Simulation summary

Task: estimate the PBE0@PBE result for a two-dimensional structure of ordered MoS0.5Se1.5 (in-plane εxx = εyy = -1.5%).
Answer: calculated direct gap Eg,dir 2.837 eV

Task: estimate the HSE result for cubic germanium(II) telluride.
Answer: calculated Eg 0.58 eV
Experiment gives GeTe (distorted rock salt, R3m) a band gap of 0.6 eV.

Task: estimate the PET-OMat-S (machine-learned potential) result for CuNi2Ru (space group P-6m2, hexagonal).
Answer: lowest q = 0 optical phonon frequency ν_opt (minus sign if imaginary) 93.67 cm⁻¹

Task: estimate the GGA-PBE result for Hg3SSeTe (space group P3m1, trigonal) ((0001) plane strained biaxially by +1.6%).
Answer: cell volume per atom 32.1 Å^3/atom

Q: What does GGA-PBE give for ordered Sn0.5Ge0.5Se0.25Te0.75 (space group Cm, monoclinic) (uniaxially strained by -2% along [001])?
A: The longest center-to-vertex distance in the Ge coordination polyhedron is 3.289 angstrom and the mean transverse normal strain is 0.426 %.

Task: estimate the GFN1-xTB (tight binding) result for anatase (titanium(IV) oxide) (uniaxially strained by -2% along [110]).
Answer: cell volume per atom 10.1 Å^3/atom
Measurements on unstrained TiO2 (I41/amd) find a volume of 11.36 Å³/atom (diffraction).

Task: estimate the r²SCAN result for CuCo2W (space group P3m1, trigonal).
Answer: total magnetic moment per atom 0.81 μB per atom

Q: What does GGA-PBEsol give for TaSi4C5 (space group Imm2, orthorhombic)?
A: The density of states within about 0.2 eV of the Fermi energy is 0.189 states/eV per atom.

Task: estimate the GW (G0W0@PBE) result for HgTe (space group P3221).
Answer: calculated Eg 1.12 eV
When HgTe (F-43m) is measured, the band gap is 0 eV (a semimetal, at an unstated temperature).

Q: What does rigid-ion Morse (force field) give for LiNbO3-type magnesium metastannate (uniaxially strained by -3% along [0001])?
A: The cell volume per atom is 11.1 Å^3/atom.

Q: What does PET-OMat-S (machine-learned potential) give for Al3YSc2N6 (space group C2/m, monoclinic) (remark: without LO-TO splitting)?
A: The ω_max(Γ) is 671 cm⁻¹.

Task: estimate the GGA-PBE result for ordered In0.5Ga0.5AlO3 (space group R3, rhombohedral) ((0001) plane strained biaxially by +2%).
Answer: electron effective mass m* 0.26 m₀